HISS predicts that CuGaSe4Si [I-4] has a computed bandgap energy of 3.11 eV.

Hartree-Fock gives ScAgO2 [P63/mmc] (at 16 GPa) a computed bandgap energy of 11.58 eV. Experiment gives ScAgO2 (R-3m) at ambient pressure an optical gap of 3.8 eV (powder, diffuse reflectance).

HSE06 gives AuGaO2 [R-3m] (pressurized to 10 GPa) a computed bandgap energy of 1.16 eV.

HSE06 predicts that glaserite-type K3LuO8V2 has a computed bandgap energy of 5.12 eV.

DD-RSH-CAM gives O4SnSr2 [Cmce] a computed bandgap energy of 6.27 eV. Measurements on it find an optical gap of 4.6 eV (roughly, at an unstated temperature, by optical absorption).

r2SCAN+SOC gives In2GaAs2Sb [P3m1] (remark: doubtful: so small a gap may close between the k-points) a computed bandgap energy of 0.02 eV.

HSE06 predicts that Al2GaN4Y [Pmm2] has a computed bandgap energy of 3.03 eV.

HSE06 predicts that Al6As4GaP3 [R3m] has a computed bandgap energy of 1.84 eV.

MS2 gives TaAu2Cu [P4mm] a computed bandgap energy of 0.00 eV.

HSE12 gives TaNbCN [Pmm2] (on the lattice of TaWCN) a computed bandgap energy of 0.00 eV.

mBJ gives Be2Mg2OTe3 [P-4m2] a computed bandgap energy of 1.92 eV.

HISS predicts that ClN3Pb [P2_1/m] (+1.6% axial strain in the [001] direction) has a computed bandgap energy of 4.15 eV.

PBEsol+DMFT predicts that NiCu3 [Pmmm] has a computed bandgap energy of 0.00 eV. In experiments on Cu0.75Ni0.25 (alloy, Fm-3m), the band gap is 0 eV (metallic, no gap).

rev-vdW-DF2 predicts that CaHgI2 [R-3m] (+3% isotropic strain within the (11-20) plane) has a computed bandgap energy of 3.37 eV.

PBEsol predicts that PbPt5 [Cmmm] (at the lattice parameters of Pt5Ga) has a computed bandgap energy of 0.00 eV.

HSE06+D3(BJ) predicts that S3Se3Sn2Zr [P3m1] (+0.5% isotropic strain within the (0001) plane) has a computed bandgap energy of 1.12 eV.

HSE06 gives Al3As3In2P2 [Imm2] a computed bandgap energy of 1.92 eV.

PBEsol gives Ca3GeO [Imma] (remark: doubtful: the gap is so narrow that the bands may be crossed or inverted) a computed bandgap energy of 0.03 eV. When it is measured, the optical gap is 0.8 eV (from a Tauc plot for a direct gap, at room temperature, by diffuse reflectance, on a pressed powder).

HSE06 predicts that GaSbAs2 [R-3m] (on the lattice of GaAlAs2) has a computed bandgap energy of 0.00 eV.

GW (G0W0 from r2SCAN) predicts that In2AlGaAs2Sb2 [Pm] (+1.5% biaxial strain in the (001) plane) has a computed bandgap energy of 0.48 eV.

TPSSh predicts that H2KN [P2_1/m] has a computed bandgap energy of 3.45 eV.

DD-PBE0+SOC predicts that Rb3AsO4 [P63] has a computed bandgap energy of 6.72 eV.

HSE06 gives Al4ScTa2 [I4/mmm] a computed bandgap energy of 0.00 eV.

SCAN0 predicts that Al2GaIn3N6 [P3m1] has a computed bandgap energy of 2.45 eV.